Computed values

## SrMn₂Sb₂ in #164, point defect Ge_{Sb}, on 1 of 12 sublattice sites
r2SCAN+rVV10 results
substitution energy: 0.9 eV

## PdNi₃ in #166
DFT (r2SCAN) results
remark: without LO-TO splitting
top optical phonon: 284 cm-1

## La4Au2Ag3 in P-3m1, (11-20) surface, 10.2 Å film
BLYP results
work function: 2.1 eV

## Y2BiO2 in I4/mmm, Zr substituting for Bi, 1 in 5
DFT (r2SCAN) results
substitution energy: 2.5 eV

## Ir₂CoZn in #160, (11-20)-oriented surface, 6.7 Å thick film
hybrid DFT (HSE06) results
computed band gap: 0.0 eV

## Zr3Hf3Ge2P in P-62m
DFT (r2SCAN) results
computed band gap: 0.0 eV

## Nb₃Ru₄Cu in #139, point defect Cu_{Nb}× (14-fold site), 32-site supercell
r2SCAN+D3(BJ) results
density of states within about 0.4 eV of the Fermi level: 0.423 states/eV per atom

## nickel dioxide in #186, two-dimensional crystal, 4-layer
HSE06+D3 results
computed band gap: 2.8 eV

## NaAuC₂ in #123
r2SCAN+rVV10 results
volume: 18 Å³/atom

## MgYSc2Zn4 in R-3m
rev-vdW-DF2 results
remark: doubtful: it includes the strain energy of another functional's geometry
energy of formation: -0.3 eV/atom

## Sn3S5Se, sheet
hybrid DFT (HSE06) results
remark: doubtful
ionization energy: 7.2 eV

## ZrSn2S2Se4, sheet
hybrid DFT (HSE06) results
computed widest gap near the Fermi level: 1.236 eV
computed gap between filled and empty levels: 1.236 eV

## Co5IrPd6 in Cm, close pair
r2SCAN+rVV10 results
density of states within about 0.4 eV of the Fermi level: 0.850 states/eV per atom
spin polarisation near the Fermi level: -54.13 %
largest spin moment on one atom: 2.209 μB

## Cr₃Rh₄ in #139, (100)-oriented surface, 3.9 Å thick film
r2SCAN+rVV10 results
density of states within about 0.2 eV of the Fermi level: 1.420 states/eV per atom

## CeCuOS in #129
SevenNet-0 (machine-learned potential) results
volume: 16 Å³/atom
experiment: volume = 16.06 Å³/atom (diffraction)

## LaAuN in #129, (100)-oriented surface, 3.6 Å thick film
DFT (PBEsol) results
work function: 2.2 eV

## YSc₃Al₂N₆ in #10, point defect V_{Al}×, 24-site supercell
DFT (PBEsol) results
net spin moment of the cell: 1.093 μB
largest spin moment on one atom: 0.216 μB

## TiAl₂ in #59, point defect Hᵢ×, 24-atom supercell, Al-rich conditions
DFT (r2SCAN) results
defect formation energy: -0.6 eV

## WMo₂S₃Se₃ in #156, point defect V_{Mo}× (next to 3 S and 3 Se), 36-site supercell
DD-RSH-CAM results
remark: doubtful: the moment doesn't fit the electron count, so bands are partly filled on this k-mesh
net spin moment of the cell: 1.5 μB
largest spin moment on one atom: 0.252 μB

## CaSn₂O₄ in #74, point defect Sb_{Sn} (6-fold site), on 1 of 8 sublattice sites
rSCAN results
remark: doubtful: it includes the strain energy of another functional's geometry
substitution energy: 1.9 eV

## Ti₃VMn₄ in #123, neutral vanadium-on-Ti antisite defect (site 1 of 2), 32-site supercell
TM results
remark: doubtful: the average over energy may be far from the value at the Fermi level itself, and can even change the other way
density of states within about 0.4 eV of the Fermi level: 0.982 states/eV per atom

## HfSn₂S₃Se₃ in #146, two-dimensional crystal, 3-layer
HSEsol results
remark: doubtful
electron affinity: 5.5 eV

## NbAu₂ in #191, (11-20)-oriented surface, 6.9 Å thick film
r2SCAN+SOC results
density of states within about 0.2 eV of the Fermi level: 0.878 states/eV per atom

## Ag₉Cu in #47, (110)-oriented surface, 9.3 Å thick film
DFT (PBEsol) results
work function: 4.5 eV